{"compound": "Cu2ZnSnS4", "space_group": "P-42c", "method": "r²SCAN", "calculated band gap E_g [eV]": 0.45}
{"compound": "BaLa", "space_group": "P-6m2", "method": "BLYP", "remark": "without LO-TO splitting", "highest optical phonon frequency at Γ [cm⁻¹]": 92}
{"compound": "TiSn3Se8", "space_group": "P2/m", "method": "r2SCAN+D3(BJ)", "D_calc [g/cm3]": 5.671, "mean nearest-neighbor separation [Å]": 2.654, "lattice parameter along the a axis [Å]": 6.586, "b [Å]": 3.762, "c-axis length [Å]": 12.24, "β (conventional cell) [°]": 90.57}
{"compound": "Sc3BiSbTe", "space_group": "C2/c", "method": "HSE", "DOS within ~0.4 eV of E_F [states/eV per atom]": 0.360, "enthalpy of mixing ΔH_mix from the Immm end members Sc3Sb2Te and Sc3Bi2Te [meV/atom]": 0.184}
{"compound": "MgZr2N", "space_group": "R-3m", "method": "MS-PBEl", "calculated band gap E_g [eV]": 0.00}
{"compound": "V3ZnCu", "space_group": "I4mm", "method": "MS-B86bl", "DOS within ~0.2 eV of E_F [states/eV per atom]": 0.681}
{"compound": "ordered Ge0.5SiSn0.5PbC2", "space_group": "P1", "system": "under uniaxial strain of +1% in the [001] direction", "method": "HSE", "calculated band gap E_g [eV]": 1.08}
{"compound": "YScAl2N4", "space_group": "C2/m", "method": "HSE12s", "calculated band gap E_g [eV]": 2.05}
{"compound": "ordered W0.5Mo0.5S1.5Te0.5", "space_group": "P3m1", "method": "r²SCAN", "remark": "doubtful: it includes the strain energy of another functional's geometry", "E_f [eV per atom]": -0.69}
{"compound": "ordered RuAl0.75In2.25", "space_group": "P1", "system": "+2.4% (001) biaxial strain", "method": "r²SCAN", "V/N [Å³ per atom]": 21.6}
{"compound": "SbAlO2S", "space_group": "P4mm", "method": "BLYP", "min. optical phonon freq. at Γ (imag. as negative) [cm⁻¹]": 19.39, "average ε_∞": 7.300, "directionally averaged long-wavelength refractive index": 2.702, "linear birefringence (e-ray index minus o-ray index)": -0.528}
{"compound": "In4AsN2P", "space_group": "Cm", "method": "GGA-PBEsol", "V/N [Å³ per atom]": 20.5}
{"compound": "Sn4TiS4Se6", "space_group": "P3m1", "method": "vdW-DF3-opt1", "V/N [Å³ per atom]": 23.7}
{"compound": "LaCu2Ag3", "space_group": "P6/mmm", "system": "at the lattice parameters of LaPt2Ag3", "method": "r²SCAN", "ab-plane electron-phonon resistivity at room temperature [uOhm cm]": 43.56, "300 K lattice-scattering resistivity along c [uOhm cm]": 14.04, "λ_e-ph": 0.442, "electron MFP at room temperature [nm]": 6.416}
{"compound": "HfAu4", "space_group": "I4/m", "system": "under uniaxial strain of +1% in the [001] direction", "method": "HSE", "calculated band gap E_g [eV]": 0.00}
{"compound": "Cd2MgSTe2", "space_group": "Cm", "method": "TASK", "remark": "doubtful", "direction-averaged hole mass m_h (harmonic mean) [m0]": 0.435}
{"compound": "Ta3VC4", "space_group": "Pm-3m", "method": "HISS", "V/N [Å³ per atom]": 10.4}
{"compound": "ZrSnTe4", "space_group": "I-4", "method": "r²SCAN", "E_f [eV per atom]": -0.41}
{"compound": "CsLiPdF6", "space_group": "P312", "method": "r2SCAN+D3(BJ)-ATM", "V/N [Å³ per atom]": 17.2}
{"compound": "SiP", "space_group": "R-3m", "system": "+2% biaxial (0001) strain at constant perpendicular cell length", "method": "HSE06+D3(BJ)", "calculated direct gap E_g,dir [eV]": 2.340, "expt.": "unstrained SiP (Cmc21): band gap = 1.71 eV"}
{"compound": "CuGaTeS", "space_group": "Cc", "method": "GGA-PBEsol", "E_f [eV per atom]": -0.40}
{"compound": "NiTiAl2", "space_group": "P3m1", "method": "r²SCAN", "E_f [eV per atom]": -0.17}
{"compound": "Sc2InGaN4", "space_group": "Amm2", "system": "-3.6% uniaxial strain along [100]", "method": "GGA-PBEsol", "calculated direct gap E_g,dir [eV]": 1.924}
{"compound": "fluorite-type PtAl2", "method": "MEAM (force field)", "min. optical phonon freq. at Γ (imag. as negative) [cm⁻¹]": 346.8}